Within HSE06, rhombohedral Pb3GeS4 [R3m] is found to have a formation energy of -0.5 eV/atom.
Measurements on Cs2O (R-3m) find a formation enthalpy of -1.195 eV/atom (298 K, thermochemical tables). Within r²SCAN, cubic Cs2O [Fm-3m] is found to have a formation energy of -1.0 eV/atom.
Within PBEsol, LaPd3Be [Pm-3m] is found to have a formation energy of -0.6 eV/atom.
AlTi2N MAX phase was studied in r²SCAN, where its formation energy equals -1.3 eV/atom.
Within r²SCAN+D4, trigonal Cd3SCl4 [P3m1] is found to have a formation energy of -1.2 eV/atom.
Within r²SCAN, monoclinic NbTiS4 [P2/m] is found to have a formation energy of -1.3 eV/atom.
YRhGeH [P-6m2] was studied in r²SCAN, where its formation energy equals -0.8 eV/atom.
Within vdW-DF3-opt2, tetragonal ordered Sn0.5Ge0.5Te [P4/mmm] is found to have a formation energy of -0.2 eV/atom.
tetragonal SnBaK2Te4 [I-42m] was studied in r²SCAN+rVV10, where its formation energy equals -1.2 eV/atom.
Within r²SCAN+rVV10, tetragonal Al2ZnGeN4 [I-42m] is found to have a formation energy of -1.0 eV/atom.
Within r²SCAN+rVV10, tetragonal BiIn2Ca [P4/mmm] is found to have a formation energy of -0.5 eV/atom.
Tc4H3 [Fd-3m] was studied in r²SCAN, where its formation energy equals 0.1 eV/atom.